First-principles data

PBE run on AlScO3 (space group R3c) finished: theoretical electronic band gap = 4.73 eV
optB86b-vdW run on MoWN2 (space group P6_3/mmc), H_i⁰ defect, 32-atom cell, chemical potentials of the pure elements (remark: doubtful: it includes the strain energy of another functional's geometry) finished: defect formation energy = 1.78 eV
PW91 run on C16 Zr2Ni (space group I4/mcm), (101) surface, 4.1 Å film finished: average DOS within approximately ±0.2 eV of the Fermi level = 1.242 states/eV per atom
MACE-MPA-0+D3(BJ) (machine-learned potential) run on Sn3SiS8 (space group C2/m), 2D sheet, layer count 1 finished: E_f = -0.48 eV atom⁻¹
PBEsol+D3 run on trigonal SbI3, Pb_Sb defect, -0.5% (0001) epitaxial strain, dopant fraction 1/8 (remark: doubtful: it includes the strain energy of another functional's geometry) finished: ΔE_sub = -0.05 eV
PBE+D3(BJ) run on SnO (space group Pmn2_1), N_O defect, site fraction 1/16 finished: theoretical largest gap near EF = 1.128 eV, theoretical gap between the highest occupied and lowest unoccupied levels = 0.000 eV; vs measured: undoped SnO (P4/nmm): band gap 0.7 eV (indirect, optical absorption)
PBEsol run on Pt2Si3 (space group P6_3/mmc) finished: E_f = -0.59 eV atom⁻¹
LDA run on AlTlSSe(11-20) surface (space group R3m), film thickness 3.7 Å finished: theoretical electronic band gap = 1.54 eV
HSEsol run on CuPt-ordered InGaAs2 (space group R3m), (11-20) surface, 6.3 Å film finished: theoretical minimum vertical band gap = 1.264 eV; vs measured: bulk Ga0.5In0.5As (alloy, F-43m): band gap 0.75 eV
LDA run on TaNSe(010) surface (space group P2_1/c), film thickness 11.5 Å finished: surface energy σ = 1.07 J m⁻²
PBE run on TiSnPb2O6 (space group P4mm), Sn_Pb⁰ defect (12-fold site), periodic cell with 30 atoms finished: theoretical largest gap near EF = 1.345 eV, theoretical gap between the highest occupied and lowest unoccupied levels = 1.345 eV
PBEsol run on TaAsP(100) surface (space group C2/m), film thickness 12.1 Å (remark: doubtful: it includes the strain energy of another functional's geometry) finished: surface energy σ = 1.83 J m⁻²
PBEsol run on K2NiF4-type ZrBa2O4 finished: unit-cell parameter a = 4.181 Å, cell parameter along the c axis = 13.44 Å; vs measured: a = 4.205, c = 13.587 Å (diffraction)
LDA run on Cu2ZnGeSe4 (space group I-4) finished: unit-cell parameter a = 5.507 Å, cell parameter along the c axis = 10.92 Å; vs measured: a = 5.61 Å (X-ray diffraction)
SCAN run on hcp Zr finished: average DOS within approximately ±0.4 eV of the Fermi level = 0.988 states/eV per atom
SevenNet-0 (machine-learned potential) run on Al2NiRu (space group Fm-3m), Mn_Ni defect, site fraction 1/8 finished: ΔE_sub = 0.75 eV
r2SCAN run on Al2Ru4TaTi(11-20) surface (space group R-3m), film thickness 4.3 Å (remark: doubtful: it includes the strain energy of another functional's geometry) finished: surface energy σ = 2.67 J m⁻²
LDA run on Sc2CO (space group R-3m), (10-10) surface, 5.6 Å film finished: theoretical electronic band gap = 0.00 eV
PBEsol run on InTe (space group C2/m) finished: unit-cell parameter a = 12.19 Å, lattice constant b = 4.422 Å, cell parameter along the c axis = 4.758 Å, density ρ = 6.671 g/cm³, mean distance to the closest neighbouring atom = 2.852 Å, β (conventional cell) = 109.8 °; vs measured: InTe (I4/mcm): density 6.29 g/cm³ (298 K)
PET-OMat-S+D3(BJ) (machine-learned potential) run on orthorhombic SiS2 (space group Ibam), In substituting for Si, 1 in 16 finished: ΔE_sub = 1.63 eV
PBE run on AlAg2SrSb(100) surface (space group I4mm), film thickness 4.4 Å (remark: doubtful) finished: average DOS within approximately ±0.2 eV of the Fermi level = 0.349 states/eV per atom
GLLB-SC run on α-SnSe (space group Pnma), 2D sheet, number of layers: 2 finished: theoretical electronic band gap = 1.57 eV; vs measured: SnSe (alpha phase monolayer, staggered black-phosphorus type, Pnma): band gap 2.12 eV (monolayer, film, 4.2 K, scanning tunneling spectroscopy)
PBE run on MoTiN2(11-20) surface (space group P6_3/mmc), film thickness 4.3 Å finished: work function = 3.66 eV
r2SCAN run on PtSnS2Se2 (space group Pm) (remark: doubtful: it includes the strain energy of another functional's geometry) finished: E_f = -0.45 eV atom⁻¹
optB86b-vdW run on face-centered cubic Pd finished: average DOS within approximately ±0.2 eV of the Fermi level = 2.115 states/eV per atom, avg. Fermi velocity vF = 2.918 10⁵ m/s
rev-vdW-DF2 run on Y2Mg (space group R32) finished: average DOS within approximately ±0.4 eV of the Fermi level = 1.250 states/eV per atom
PBE run on AlIn4ScN6 (space group Cm) finished: unit-cell parameter a = 12.78 Å, lattice constant b = 3.484 Å, cell parameter along the c axis = 8.254 Å
r2SCAN run on chalcopyrite MgSiN2, Si_N⁰ defect, periodic cell with 32 atoms finished: max. displacement of host atoms = 0.506 Å
BLYP run on Au2P3 (space group C2/m), Se substituting for P (3-fold site), 1 in 18 finished: theoretical gap between the highest occupied and lowest unoccupied levels = 0.000 eV
PBE run on hcp Cd(0001) surface, film thickness 7.9 Å (remark: doubtful) finished: average DOS within approximately ±0.2 eV of the Fermi level = 0.234 states/eV per atom
PBE+D3(BJ) run on GaSbTe3 (space group R3m) finished: average DOS within approximately ±0.2 eV of the Fermi level = 0.328 states/eV per atom
LDA run on CuO (space group P6_3mc), Ga_Cu defect, 12.5% Ga-doped finished: average DOS within approximately ±0.4 eV of the Fermi level = 0.884 states/eV per atom